## As2Cu4K (space group R-3m), under biaxial strain of -1.5% in the (0001) plane
PET-OMAD-S (machine-learned potential) results
mean atomic volume: 17.1 Å3/atom

## C4Nb3Zr3 (space group P3m1)
LDA results
mean atomic volume: 13.9 Å3/atom

## hexagonal Ni2In (space group P63/mmc)
PBE results
mean atomic volume: 14.2 Å3/atom
experiment: volume = 13.56 Å³/atom (diffraction)

## tetragonal Ba2CuO6Tl2, under uniaxial strain of +3% in the [110] direction
PET-MAD-S 1.6 (machine-learned potential) results
mean atomic volume: 16.2 Å3/atom
experiment: unstrained Ba2CuO6Tl2 (Cmce): volume = 15.87 Å³/atom (diffraction)

## GaN
PET-MAD-S 1.6 (machine-learned potential) results
mean atomic volume: 11.4 Å3/atom
experiment: volume = 11.52 Å³/atom (diffraction)

## Ag3CuI4 (space group R-3m)
PBE results
mean atomic volume: 27.8 Å3/atom

## rock-salt CHf (space group Fm-3m), under biaxial strain of +0.5% in the (001) plane
SevenNet-0 (machine-learned potential) results
mean atomic volume: 12.7 Å3/atom

## Mg2SSe3Zn2 (space group Pm)
r2SCAN results
mean atomic volume: 23.6 Å3/atom

## Hf2N4TiZr (space group Cm)
PET-MAD-S 1.6 (machine-learned potential) results
mean atomic volume: 11.3 Å3/atom

## CuPt-ordered GaInP2
PBEsol results
mean atomic volume: 22.7 Å3/atom

## Al2NbO8Ta (space group Cm), under biaxial strain of +0.75% in the (001) plane
MACE-MPA-0+D3(BJ) (machine-learned potential) results
mean atomic volume: 12.2 Å3/atom

## Al2SeS (space group P-6m2), +2.25% biaxial strain in the (0001) plane
MACE-MPA-0+D3(BJ) (machine-learned potential) results
mean atomic volume: 23.5 Å3/atom

## Ga2Y (space group P6/mmm)
MACE-MPA-0 (machine-learned potential) results
mean atomic volume: 21.2 Å3/atom
experiment: volume = 21.10 Å³/atom (diffraction)

## Pd6GeSi2 (space group P-6), +1% uniaxial strain along [0001]
MACE-MPA-0 (machine-learned potential) results
mean atomic volume: 14.8 Å3/atom

## GaIn2N4Sc (space group Cm), at 5 GPa
PET-OMAD-S (machine-learned potential) results
mean atomic volume: 13.6 Å3/atom

## CrF8Rb2V (space group P2/c)
PBE+U results
mean atomic volume: 16.1 Å3/atom